In experiments on In (I4/mmm), the volume is 26.14 Å³/atom (diffraction). Calculations on In (I4<sub>1</sub>/amd) with r2SCAN yield a V/N of 27.5 Å3/atom.
With PET-OMAD-S (machine-learned potential), we obtain for GeSb<sub>2</sub>Se<sub>4</sub> (I-4m2) (at 1 gigapascals) a V/N of 24.8 Å3/atom.